Simulation summary

## PtCu3Al (space group Imm2)
MACE-MPA-0 (machine-learned potential) results
volume: 13.1 Å^3/atom

## Sn2Si4C3Ge3 (space group Pmm2), +1% biaxial strain in the (010) plane
DFT (PBEsol) results
volume: 17.4 Å^3/atom

## ScCo2 (space group Fd-3m)
DFT (PBEsol) results
volume: 13.0 Å^3/atom
measured: volume = 13.63 Å³/atom (diffraction)

## NbWCN (space group P3m1), at 3 GPa
SevenNet-0 (machine-learned potential) results
volume: 10.9 Å^3/atom